Benchmark for CaH2P4O12 (P21/c)

Volume: calculated: r2SCAN 12.88 Å³/atom | measured: 12.79 Å³/atom (diffraction)